Benchmark for Gd4Si3S12 (P21/c)

Volume
- calculated, DFT (r2SCAN): 23.52 Å³/atom
- expt.: 22.93 Å³/atom (diffraction)

Density
- calculated, DFT (r2SCAN): 4.08 g/cm³
- expt.: 4.185 g/cm³ (monoclinic, single crystal, calculated from X-ray cell)